{"formula": "VSnSe4", "case": "two-dimensional (2D) nanosheet", "xc": "PBE", "remark": "doubtful", "net magnetic moment μ [Bohr magnetons per atom]": 0.13}
{"formula": "CoAgCu4", "sg": "R-3m", "xc": "WC", "net magnetic moment μ [Bohr magnetons per atom]": 0.27}
{"formula": "SrTi2ZrO6", "sg": "P4/mmm", "xc": "PBEsol", "remark": "doubtful", "net magnetic moment μ [Bohr magnetons per atom]": 0.00}
{"formula": "Ru3Ir2Co", "sg": "P-3m1", "xc": "PBEsol", "net magnetic moment μ [Bohr magnetons per atom]": 0.21}
{"formula": "PdPt2Ni9", "sg": "Cmmm", "xc": "PBEsol", "net magnetic moment μ [Bohr magnetons per atom]": 0.64}
{"formula": "Cs2CuF4", "sg": "I4/mmm", "xc": "LAK", "net magnetic moment μ [Bohr magnetons per atom]": 0.14}
{"formula": "Pb2FeNbO6", "sg": "P4/mmm", "xc": "LAK", "net magnetic moment μ [Bohr magnetons per atom]": 0.49}
{"formula": "ScBiRu2O6", "sg": "R3", "xc": "PBE+U", "net magnetic moment μ [Bohr magnetons per atom]": 0.18}
{"formula": "V4Ir7Ge6", "sg": "Im-3m", "xc": "PBE", "net magnetic moment μ [Bohr magnetons per atom]": 0.45}
{"formula": "BaMnPbSb", "sg": "Imm2", "xc": "PBEsol", "net magnetic moment μ [Bohr magnetons per atom]": 0.01}
{"formula": "Y2Mn2O7", "sg": "Fd-3m", "case": "+1.5% biaxial strain in (001), no Poisson relaxation", "observed": "unstrained Y2Mn2O7 (Fd-3m): saturation moment per atom = 0.4818 μB (powder, 5 K, magnetization versus field)", "xc": "SCAN", "net magnetic moment μ [Bohr magnetons per atom]": 0.55}
{"formula": "Ga2V2O7", "sg": "Fd-3m", "xc": "r2SCAN", "net magnetic moment μ [Bohr magnetons per atom]": 0.00}
{"formula": "Fe2CoNi", "sg": "P4/mmm", "case": "biaxially strained by +2% in the (001) plane", "xc": "PBEsol", "net magnetic moment μ [Bohr magnetons per atom]": 1.93}
{"formula": "BaFe2HfO6", "sg": "R32", "xc": "r2SCAN", "remark": "not the ground state", "net magnetic moment μ [Bohr magnetons per atom]": 1.00}
{"formula": "Co3SnP4O16", "sg": "Pm", "xc": "r2SCAN", "net magnetic moment μ [Bohr magnetons per atom]": 0.12}
{"formula": "CoPd3", "sg": "Pm-3m", "case": "at 4 gigapascals", "observed": "CoPd3 (alloy, Fm-3m) at ambient pressure: saturation moment per atom = 0.85 μB (magnetic induction)", "xc": "PBEsol", "net magnetic moment μ [Bohr magnetons per atom]": 0.75}